## orthorhombic TiPd martensite
HSE06+D3 results
average volume per atom: 15 Å³/atom
experiment: TiPd (Pm-3m): volume = 16.08 Å³/atom (diffraction)

## α-NaVO3 (space group C2/c)
DFT (PBE) results
formation energy per atom: -2.3 eV per atom
experiment: formation enthalpy = -1145.8 kJ/mol (298 K)

## nickel phosphorus trisulfide (space group No. 12)
B3LYP results
remark: it relaxed far from the starting structure
local spin moment on Ni: 1.52 Bohr magnetons
experiment: ordered moment = 1.05 μB (monoclinic layered honeycomb, for Ni, quoted from earlier experiment)

## CsCl-type PdIn
r²SCAN+rVV10 results
atomisation energy per atom: 4.13 eV per atom